{"formula": "Sn2Ge2SSe3", "case": "nanosheet, -0.5% biaxial strain in its plane", "xc": "rev-vdW-DF2", "remark": "doubtful", "E_vac − E_VBM [eV]": 4.21}
{"formula": "TiNi2Ag", "sg": "Fm-3m", "xc": "MACE-MPA-0 (machine-learned potential)", "E_f [eV per atom]": -0.11}
{"formula": "FeO4", "sg": "C2/c", "case": "on the lattice of RuO4", "xc": "r²SCAN+D3(BJ)", "electron effective mass m* [m_0]": 2.11}
{"formula": "NaCl-type yttrium monoantimonide", "case": "at 4 GPa", "xc": "PBE+SOC", "electronic DOS in a window of about ±0.2 eV centered on the Fermi energy [states/eV per atom]": 0.154, "mean Fermi velocity ⟨vF⟩ [10⁵ m/s]": 7.684}
{"formula": "FeCoNi", "sg": "I4mm", "case": "+2% biaxial strain in the (100) plane", "xc": "DFT (r2SCAN)", "theoretical band-gap energy [eV]": 0.00}
{"formula": "Pb2LaTaO6", "sg": "C2/m", "case": "on the lattice of Ba2LaTaO6", "xc": "DFT (PBE)", "mean NN distance [angstrom]": 2.184, "mean distance d_avg of the 5 nearest atoms from the Pb site [angstrom]": 2.642}
{"formula": "KNaTaNbO6", "sg": "Pmmm", "xc": "HSE06@PBE", "theoretical lowest direct bandgap [eV]": 3.692}
{"formula": "B1 magnesium monoxide", "xc": "PBE+D3(BJ)", "harmonic average of the effective mass of holes over crystal directions [m_0]": 0.871}
{"formula": "Mo3SiC4", "sg": "P-43m", "xc": "DFT (PBEsol)", "cell volume per atom [Å³/atom]": 12.0}
{"formula": "InBSb2", "sg": "R3m", "xc": "DFT (LDA)", "cell volume per atom [Å³/atom]": 25.1}
{"formula": "CdPbO2", "sg": "P4mm", "case": "at 6 GPa", "xc": "DFT (PBE)", "theoretical band-gap energy [eV]": 1.01}
{"formula": "CaBaS2", "sg": "R-3m", "xc": "DFT (PBEsol)", "cell volume per atom [Å³/atom]": 26.9}
{"formula": "CuSn", "sg": "R-3m", "xc": "DFT (r2SCAN)", "cell volume per atom [Å³/atom]": 18.6, "lab value": "CuSn (P63/mmc): volume = 19.33 Å³/atom (diffraction)"}
{"formula": "Li3AgC2O6", "sg": "C2/m", "case": "at 12 GPa", "xc": "DFT (PBE)", "cell volume per atom [Å³/atom]": 9.0}
{"formula": "MnLi", "sg": "Pm-3m", "xc": "PW91", "remark": "doubtful", "electronic DOS in a window of about ±0.4 eV centered on the Fermi energy [states/eV per atom]": 1.033}
{"formula": "WMoTe4", "sg": "P-6m2", "xc": "DFT (LDA)", "bulk modulus B [GPa]": 45}
{"formula": "RuCo", "sg": "R-3m", "xc": "PW91", "remark": "not the ground state; doubtful", "net spin moment [Bohr magnetons per atom]": 0.44}
{"formula": "CdZnTe2", "sg": "P-4m2", "xc": "r²SCAN+D3(BJ)-ATM", "cell volume per atom [Å³/atom]": 31.3}
{"formula": "Hf3Ta2NbC6", "sg": "C2/m", "case": "-1% biaxial strain in the (001) plane", "xc": "PET-MAD-S 1.6 (machine-learned potential)", "ΔE vs. the undeformed cell [meV/atom]": 3.344, "average in-plane stress (tensile positive) [GPa]": -4.592}
{"formula": "Rb2InGaSe4", "sg": "I-42m", "xc": "DFT (LDA)", "theoretical band-gap energy [eV]": 1.91}
{"formula": "Ag2FBr", "sg": "Amm2", "case": "at 12 GPa", "xc": "DFT (PBEsol)", "cell volume per atom [Å³/atom]": 15.8}
{"formula": "MoSn4S10", "sg": "P-3m1", "xc": "r²SCAN+rVV10", "theoretical band-gap energy [eV]": 0.00}
{"formula": "CoNiCu2", "sg": "P3m1", "xc": "DFT (r2SCAN)", "electronic DOS in a window of about ±0.2 eV centered on the Fermi energy [states/eV per atom]": 0.538, "spin polarisation of the electronic states near the Fermi level [%]": -41.59, "largest atomic spin magnetic moment [Bohr magnetons]": 1.852}
{"formula": "BaSr2Zr3O9", "sg": "P4/mmm", "case": "on the lattice of BaSr2Ti3O9", "xc": "DFT (r2SCAN)", "theoretical band-gap energy [eV]": 4.05}